Computed values

| Crystal | Space group | System | Method | Result | observed |
|---|---|---|---|---|---|
| monoclinic Al4SiO8(001) surface | C2/m | 22.3 Å film | GGA-PBE | ⟨dNN⟩ 1.779 Å; distance between the top and bottom atomic planes of the slab 21.58 Å; minimum interatomic distance 1.732 Å | - |
| trigonal Ge2SbAuTe5 | P3m1 | - | DFT-LDA | calculated bandgap 0.00 eV | - |
| α-quartz SiO2 | P3221 | - | HSEsol | calculated minimum direct energy gap 7.779 eV | SiO2 (P42/mnm): optical gap 8.75 eV (single crystal, 290 K, optical absorption threshold) |
| monoclinic ordered Si0.5Sn0.5(010) surface | Cm | 4.2 Å film, hydrogen-capped | GGA-PBEsol | film thickness t between the outermost non-hydrogen atom centers 2.377 Å; shortest distance between non-H atoms 2.334 Å | - |